TaHf2V2N5 [R3m], at 4 GPa; MACE-MPA-0 (machine-learned potential); mean atomic volume 10.2 A^3/atom
Hg6SSe2Te3 [P3m1]; PET-OMat-S (machine-learned potential); mean atomic volume 33.2 A^3/atom
Tb2BiO2 [I4/mmm], +1.5% biaxial strain in the (100) plane; PBE; mean atomic volume 21.4 A^3/atom
ordered Sn0.5Si0.5O2 [I-4]; MACE-MPA-0 (machine-learned potential); mean atomic volume 18.6 A^3/atom
Al4Te2SeS [Cm]; PBEsol; mean atomic volume 23.8 A^3/atom
Li4YVO6 [C2]; PBE; mean atomic volume 9.8 A^3/atom
ordered Ga0.2Al0.8P [I-4m2]; PBE; mean atomic volume 20.9 A^3/atom
TlRbNiF4 [I4mm]; PET-OMat-S (machine-learned potential); mean atomic volume 17.2 A^3/atom
ilmenite KSbO3; r²SCAN; mean atomic volume 15.4 A^3/atom [lab value: volume = 15.11 Å³/atom (diffraction)]
ordered LiTa0.5Nb0.5O3 [C2]; SevenNet-l3i5+D3(BJ) (machine-learned potential); mean atomic volume 11.9 A^3/atom
ordered MoSe1.5Te0.5 [P3m1], +1.6% biaxial strain in the (0001) plane; PBE+D3(BJ); mean atomic volume 21.3 A^3/atom
Pb2ZrTiO6 [I4/m]; r²SCAN+rVV10; mean atomic volume 13.0 A^3/atom
rutile NbO2 [P42/mnm]; r²SCAN; mean atomic volume 11.8 A^3/atom [lab value: NbO2 (I41/a): volume = 11.71 Å³/atom (diffraction)]
Si5C [I-4m2]; r²SCAN; mean atomic volume 16.5 A^3/atom
MoW2S9 [Cmmm], at 4 GPa; r²SCAN; mean atomic volume 26.3 A^3/atom
ordered Ge0.75Sn0.25S0.5Te0.5 [P4/mmm], at 2 GPa; PET-OMAD-S (machine-learned potential); mean atomic volume 23.4 A^3/atom
ordered GaSb0.75As0.25 [P-43m]; PBEsol; mean atomic volume 27.1 A^3/atom
L10 MnGa, +1% biaxial strain in the (001) plane; PBEsol; mean atomic volume 13.0 A^3/atom
Pb4Sn2Bi2O13 [Imm2]; MACE-MPA-0 (machine-learned potential); mean atomic volume 15.8 A^3/atom
LiF [Fm-3m], +0.5% biaxial strain in the (001) plane; PBE; mean atomic volume 8.4 A^3/atom [lab value: unstrained LiF (Fm-3m): volume = 8.17 Å³/atom (diffraction)]
ordered BaZr0.5Ti0.5Se3 [P-3m1]; PET-OMAD-S (machine-learned potential); mean atomic volume 26.1 A^3/atom
LaYTi2O6 [P4/mmm]; PBE; mean atomic volume 12.0 A^3/atom
TiO2 [P6_222]; SevenNet-0 (machine-learned potential); mean atomic volume 20.1 A^3/atom [lab value: TiO2 (P42/mnm): volume = 10.41 Å³/atom (diffraction)]
wurtzite InSb; r²SCAN+D4; mean atomic volume 34.8 A^3/atom [lab value: InSb (F-43m): volume = 33.98 Å³/atom (diffraction)]